First-principles data

formula  symmetry  system  expt.  theory  remark  result
cubic BAs  F-43m  +3% uniaxial strain along [001]  unstrained BAs (zinc blende, F-43m): highest zone-centre phonon 697.7 cm⁻¹ (single crystal, Raman spectroscopy)  PET-MAD-S 1.6 (machine-learned potential)  without LO-TO splitting  ω<sub>max</sub>(Γ) 664 cm^-1
α-ZnP<sub>2</sub>  P4<sub>3</sub>2<sub>1</sub>2, tetragonal  uniaxially strained by -2.25% along [001], zero transverse strain  unstrained ZnP2 (P41212): band gap 2.14 eV (300 K, indirect absorption edge)  HISS  -  calculated bandgap energy 2.39 eV
Mg<sub>2</sub>ZnN<sub>2</sub>  I4/mmm, tetragonal  at 8 gigapascals  -  PBEsol  -  lowest zone-center optical phonon frequency (negative if imaginary) 159.1 cm^-1; mean κ<sub>lat</sub> (T = 300 K) 26.34 W/m-K; κ<sub>lat</sub> ⊥ c at 300 K 25.76 W/m-K; c-axis component of the lattice thermal conductivity tensor at 300 K 27.51 W/m-K; mean κ<sub>lat</sub> of the monoisotopic crystal at T = 300 K 28.52 W/m-K
MnZnSn<sub>2</sub>O<sub>6</sub>  R3, rhombohedral  -  -  HSE06  -  largest atomic spin magnetic moment 4.397 μB
Cd<sub>2</sub>MnSe<sub>3</sub>  P6<sub>3</sub>mc, hexagonal  -  -  HSE06  not the ground state  conduction-band effective mass 0.12 m_e
CdCo<sub>2</sub>O<sub>3</sub>  P3m1, trigonal  -  -  HSE06  not the ground state  C<sub>44</sub> 23.32 GPa; largest atomic spin magnetic moment 2.606 μB; Poisson's ratio ν<sub>H</sub> in the Hill approximation 0.391; longitudinal sound velocity v<sub>l</sub> (polycrystalline) 5.377 km/s; shear sound speed (polycrystalline) 2.275 km/s; Debye temperature from elastic constants 322.9 K
K<sub>2</sub>SnMg<sub>2</sub>Te<sub>4</sub>  C2/m, monoclinic  with the lattice vectors of Tl<sub>2</sub>SnMg<sub>2</sub>Te<sub>4</sub>  -  LDA  -  calculated smallest valence-to-conduction band gap at the same k-point 1.126 eV
K<sub>5</sub>H<sub>4</sub>Br  Immm, orthorhombic  -  -  PET-MAD-S 1.6+D3(BJ) (machine-learned potential)  without LO-TO splitting  ω<sub>max</sub>(Γ) 725 cm^-1
Sn<sub>4</sub>Te<sub>4</sub>SSe<sub>3</sub>  Cm, monoclinic  -  -  rVV10  -  mean interatomic distance between sulfur and its 3 nearest neighbouring atoms 2.721 Å; mean interatomic distance between tellurium and its 3 nearest neighbouring atoms 3.081 Å
LuPt3B  P4mm  -  -  PET-OMAD-S (machine-learned potential)  without LO-TO splitting  ω<sub>max</sub>(Γ) 633 cm^-1
Cd2Zn3S3Se2  R3m  -  -  PBEsol  doubtful  low-frequency dielectric constant 10.4
K<sub>2</sub>AlTlTe<sub>4</sub>  I-42m, tetragonal  -  -  PBEsol+D3(BJ)  -  maximum zone-centre vibrational frequency of the computational cell 294.2 cm^-1; ΔH<sub>mix</sub> relative to KTlTe<sub>2</sub> (I4/mcm) and KAlTe<sub>2</sub> (I4/mcm) 8.716 meV/atom
VRu<sub>2</sub>Zn  P4/mmm, tetragonal  -  -  vdW-DF-cx  -  V/N 13.2 A^3/atom
LiYNiSi  F-43m  -  -  PBEsol+DMFT  -  calculated bandgap energy 0.59 eV
SrLi<sub>2</sub>Te<sub>2</sub>  I4/mmm, tetragonal  -  -  PBEsol  without LO-TO splitting  ω<sub>max</sub>(Γ) 356 cm^-1
CaZrO3  R-3  -  CaZrO3 (Pm-3m): volume 12.99 Å³/atom (diffraction)  LDA  -  V/N 13.1 A^3/atom
LiAgGa<sub>2</sub>Te<sub>4</sub>  I-4, tetragonal  uniaxially strained by +3.6% along [110], zero transverse strain  -  HSE06  without LO-TO splitting  ω<sub>max</sub>(Γ) 288 cm^-1
CoPtF<sub>6</sub>  R-3, rhombohedral  at 3 gigapascals  -  r2SCAN  -  net magnetization 0.38 μB/atom
BaSr<sub>2</sub>CaO<sub>4</sub>  Cmmm, orthorhombic  -  -  MACE-MPA-0 (machine-learned potential)  -  bulk modulus B<sub>0</sub> 84 GPa
Na<sub>3</sub>TeF  Pm-3m, cubic  +3.6% strain applied along the [111] axis  -  EV93  -  one-third of the trace of the high-frequency dielectric tensor 3.858; directionally averaged long-wavelength refractive index 1.964; extraordinary minus ordinary refractive index 0.029
Au<sub>2</sub>Al<sub>2</sub>Se<sub>3</sub>Te  C2, monoclinic  -  -  PBEsol  -  V/N 24.8 A^3/atom
NaLuSb<sub>2</sub>O<sub>6</sub>  R3, rhombohedral  -  -  GAM  -  conduction-band effective mass 0.50 m_e
CsRhSe2  R-3m  -  -  PBEsol+DMFT  -  maximum dynamically screened moment of a d shell in the paramagnetic state 0.000 μB; maximum equal-time d-shell moment 1.175 μB
Ga7NP6  I-4m2  -  -  DD-r2SCANH+SOC  -  calculated bandgap energy 1.73 eV
Sc<sub>4</sub>AuGa<sub>3</sub>  P4/mmm, tetragonal  -  -  r2SCAN  -  formation energy from the elements -0.71 eV atom⁻¹
Sc2SbS  R3m  -  -  HSE06  -  calculated bandgap energy 0.00 eV
CdInGaSe<sub>2</sub>Te<sub>2</sub>  C2, monoclinic  +2.4% strain applied along the [001] axis  -  r2SCAN  -  V/N 31.7 A^3/atom
SrMg<sub>3</sub>Cd<sub>2</sub>  P6/mmm, hexagonal  -  -  r2SCAN  -  V/N 26.1 A^3/atom
BeZnSi2Sb3P  P1  -  -  HISS  -  calculated bandgap energy 1.41 eV
SrCaCd  P4/nmm  -  -  PET-MAD-S 1.6 (machine-learned potential)  without LO-TO splitting  ω<sub>max</sub>(Γ) 203 cm^-1
Y3LuB4  Cm  -  -  PBEsol  -  V/N 17.3 A^3/atom
PbGe2Te3  Cm  -  -  HSE12  doubtful  conduction-band effective mass 0.25 m_e